Simulation summary

PBEsol predicts that ordered K0.5Na0.5BiHf2O6 (Pmm2) (biaxial ε∥ = -1%, (100) plane) has a mean electron effective mass of 0.51 m_e.
r2SCAN predicts that TaNb2P3 (Cm) has a density of states within about 0.2 eV of the Fermi level of 0.172 states/eV per atom.
LDA predicts that CuAgZr2Si4 (P-4m2) (-1% uniaxial deformation along [110]) has a volume of 15 Å³/atom.
PET-MAD-S 1.6 (machine-learned potential) gives ScGaNAs (P3m1) a bulk modulus of 93 GPa.
PET-OMat-S (machine-learned potential) gives ordered PtGe0.5Si0.5 (Pmc2_1) (biaxial ε∥ = -2%, (001) plane) an energy relative to the unstrained cell of 6.825 meV/atom and a mean in-plane stress, positive in tension of -3.563 GPa.
LDA predicts that WVS2Se2 (P3m1) (remark: doubtful) has a formation energy of -0.9 eV/atom.
MACE-MPA-0 (machine-learned potential) predicts that BaSrTi2O6 (Fm-3m) has a bulk modulus of 174 GPa.
mBJ gives AlNbO4 (aluminium niobate) (P-4m2) a calculated smallest direct gap of 3.006 eV.
LDA gives ordered Zr0.5Hf0.25Ti0.25O2 (P1) (biaxial ε∥ = -0.5%, (100) plane) an energy relative to the unstrained cell of 0.804 meV/atom and a mean in-plane stress, positive in tension of -2.017 GPa.
PBE predicts that Nowotny–Juza CdLiP has a mean electron effective mass of 0.08 m_e.
r2SCAN gives ThSbTe (P4/nmm) an elastic constant C33 of 122.1 GPa, an elastic constant C44 of 36.95 GPa, a Poisson's ratio (Hill average) of 0.289, a longitudinal speed of sound in a polycrystal of 3.703 km/s, a transverse speed of sound in a polycrystal of 2.018 km/s and an elastic Debye temperature of 215.1 K.
LDA gives CrTiP (P-62m) (at 20 gigapascals) a density of states within about 0.2 eV of the Fermi level of 0.480 states/eV per atom.
PET-OMat-S (machine-learned potential) gives PdOs3Li3O8 (R-3m) a volume of 11 Å³/atom.
PBE+D3(BJ) gives Hg2PBr (R3m) (biaxial ε∥ = +1.5%, (0001) plane) a volume of 30 Å³/atom.
PBE predicts that ordered ZnSn0.5Ge0.5O3 (R3) (remark: doubtful: it includes the strain energy of another functional's geometry) has a formation energy of -1.5 eV/atom.
WC gives Co5Cu (P-62m) (+3.6% uniaxial strain along [1-100], other dimensions held) a net magnetic moment of 1.3 μB/atom.
HSE06@PBE gives RbCsSiBrI5 (Imm2) (biaxial ε∥ = +2.4%, (001) plane) a calculated band gap of 1.2 eV.
r2SCAN gives YLu2N3 (Immm) a formation energy of -2.0 eV/atom.
PBEsol predicts that TiSi3O8 (P3) (on the lattice of GeSi3O8) has a mean distance to the nearest neighbour of 1.626 Å and a mean distance from the Ti site to its 4 nearest neighbours of 1.792 Å.
PBEsol gives vacancy-ordered double perovskite rubidium hexabromostannate a volume of 33 Å³/atom.
SevenNet-0 (machine-learned potential) gives PtIrMoW (Pmm2) a bulk modulus of 306 GPa.
PW91 predicts that CsCl-type OsHf (biaxial ε∥ = +2%, (111) plane) has a density of states within about 0.2 eV of the Fermi level of 0.143 states/eV per atom, an energy relative to the unstrained cell of 16.17 meV/atom and a mean in-plane stress, positive in tension of 7.408 GPa.
r2SCAN predicts that beta-bismuth monoiodide has a calculated smallest direct gap of 0.977 eV. In experiments on it, the band gap is 0.12 eV (at 316 K, by angle-resolved photoemission, on a single crystal).
SevenNet-l3i5 (machine-learned potential) predicts that Fe3VN (Pm-3m) has a volume of 10 Å³/atom.
LDA predicts that Mo (molybdenum) has a volume of 15 Å³/atom. Measurements on Mo (Im-3m) find a volume of 15.59 Å³/atom (diffraction).
PET-OMat-S (machine-learned potential) gives SbGaPAs (Pmm2) a lowest optical phonon at the zone centre (negative if imaginary) of 63.39 cm⁻¹.
PBE predicts that HfZr2TiN4 (Imm2) (+0.75% biaxial strain in the (001) plane) has a calculated band gap of 0.0 eV.
PBEsol predicts that stannite ZnCu2GeTe4 (at 4 gigapascals) has a volume of 25 Å³/atom.
LDA gives Cd2MgSSe2 (I-4m2) (remark: doubtful: it includes the strain energy of another functional's geometry) a formation energy of -0.8 eV/atom.
PBE gives Ga2PSb (R3m) a density of 4.795 g/cm³, a mean distance to the nearest neighbour of 2.465 Å, a lattice constant a of 4.146 Å, a lattice constant c of 20.39 Å and a mean distance from the P site to its 4 nearest neighbours of 2.468 Å.
MACE-MPA-0 (machine-learned potential) predicts that ordered Zn0.2Hg0.8S (I-4m2) has a lowest optical phonon at the zone centre (negative if imaginary) of 18.83 cm⁻¹.
r2SCAN gives ordered Sn0.25Si0.75 (P-4m2) (+2.25% uniaxial deformation along [110]) (remark: without LO-TO splitting) a highest zone-center phonon frequency of 450 cm-1.